HSE06 run on scheelite lutetium vanadate finished: theoretical band gap Eg = 4.18 eV; vs observed: LuVO4 (I41/amd): band gap 3.87 eV (luminescence excitation spectra)
DD-r2SCANH run on Na2PbHgCl6 (space group R3, rhombohedral) finished: theoretical band gap Eg = 4.57 eV
HSE06 run on ordered CdCuAs0.75P0.25 (space group I4mm, tetragonal), on the lattice of Mg4Cu4As3P finished: theoretical band gap Eg = 0.00 eV
PBEsol run on PbCd2SSe2 (space group P3m1, trigonal) (remark: doubtful: the gap is so narrow that the bands may be crossed or inverted) finished: theoretical band gap Eg = 0.14 eV
WC run on Ba3Zr2PbO9 (space group P-3m1, trigonal) finished: theoretical band gap Eg = 2.86 eV
HSE06 run on IrCoCuAl (space group F-43m, cubic) finished: theoretical band gap Eg = 0.00 eV
TASK run on Mg2Al2Se5 (space group P-3m1) finished: theoretical band gap Eg = 2.93 eV
HSE06 run on BaSi6N8O (space group Imm2) finished: theoretical band gap Eg = 5.62 eV
evGW0@r2SCAN run on GeI2 (germanium(II) iodide) (space group R-3m, rhombohedral) finished: theoretical band gap Eg = 2.91 eV; vs observed: GeI2 (P-3m1): band gap 2.59 eV (optical measurement)
HISS run on TiMo2TaSi4 (space group Pmm2, orthorhombic), +3% uniaxial strain along [010], other dimensions held finished: theoretical band gap Eg = 0.00 eV
LDA run on SrHfF6 (space group R-3m, rhombohedral), on the lattice of SrTiF6 finished: theoretical band gap Eg = 6.99 eV
PBE0 run on zinc-blende boron monophosphide, -2% uniaxial strain along [110] finished: theoretical band gap Eg = 2.43 eV; vs observed: unstrained BP (zincblende, F-43m): band gap 2.1 eV (300 K)